DFT results

rhombohedral Al₅NP₄ (R3m, #160) by MACE-MPA-0 (machine-learned potential) => c44 38.32 GPa, Voigt-Reuss-Hill Poisson ratio ν_VRH 0.327, empirically predicted hardness H_V 5.995 GPa, isotropic aggregate V_P 7.967 km/s, transverse wave speed c_T in a polycrystalline solid 4.043 km/s, elastic Debye temperature θ_D 508.7 K
GeSi5C5Sn (R3) by PET-OMAD-S (machine-learned potential) => c44 100.6 GPa, Voigt-Reuss-Hill Poisson ratio ν_VRH 0.221, empirically predicted hardness H_V 17.29 GPa, isotropic aggregate V_P 8.619 km/s, transverse wave speed c_T in a polycrystalline solid 5.159 km/s, elastic Debye temperature θ_D 730.3 K
tetragonal In₄P₂AsSb (P4̄2m, #111) by GGA-PBE (remark: doubtful) => c44 30.79 GPa, Voigt-Reuss-Hill Poisson ratio ν_VRH 0.309, empirically predicted hardness H_V 3.253 GPa, isotropic aggregate V_P 3.935 km/s, transverse wave speed c_T in a polycrystalline solid 2.069 km/s, elastic Debye temperature θ_D 222.7 K
cubic niobium mononitride (Fm3̄m, #225), in the ZrN lattice by GGA-PBE => c44 64.89 GPa, Voigt-Reuss-Hill Poisson ratio ν_VRH 0.292, isotropic aggregate V_P 6.297 km/s, transverse wave speed c_T in a polycrystalline solid 3.412 km/s, elastic Debye temperature θ_D 491.6 K; vs expt.: unstrained NbN (Fm-3m): C44 = 117 GPa (295 K, neutron scattering), Poisson's ratio = 0.26 (sound velocity), Debye temperature = 363 K (calorimetric, heat capacity); unstrained NbN (hexagonal epsilon-NbN, P63/mmc): longitudinal speed of sound = 8.77 km/s (ceramic, 300 K, ultrasonic interferometry), transverse speed of sound = 4.91 km/s (ceramic, 300 K, ultrasonic interferometry)
rhombohedral sodium lithium tantalum oxide NaLiTa₂O₆ (R3, #146) by MACE-MPA-0 (machine-learned potential) => c44 65.39 GPa, Voigt-Reuss-Hill Poisson ratio ν_VRH 0.222, isotropic aggregate V_P 5.348 km/s, transverse wave speed c_T in a polycrystalline solid 3.198 km/s, elastic Debye temperature θ_D 463.9 K
MnCd4S5 (P3m1) by SevenNet-l3i5 (machine-learned potential) => c44 12.44 GPa, Voigt-Reuss-Hill Poisson ratio ν_VRH 0.381, isotropic aggregate V_P 4.123 km/s, transverse wave speed c_T in a polycrystalline solid 1.807 km/s, elastic Debye temperature θ_D 206.6 K
trigonal In₃P₂As (P3m1, #156) by GGA-PBE (remark: doubtful) => c44 24.76 GPa, Voigt-Reuss-Hill Poisson ratio ν_VRH 0.280, empirically predicted hardness H_V 4.117 GPa, isotropic aggregate V_P 4.292 km/s, transverse wave speed c_T in a polycrystalline solid 2.372 km/s, elastic Debye temperature θ_D 260.7 K
tetragonal cesium lead tin iodide Cs₂PbSnI₆ (P4/m, #83) by SevenNet-l3i5 (machine-learned potential) => c44 4.03 GPa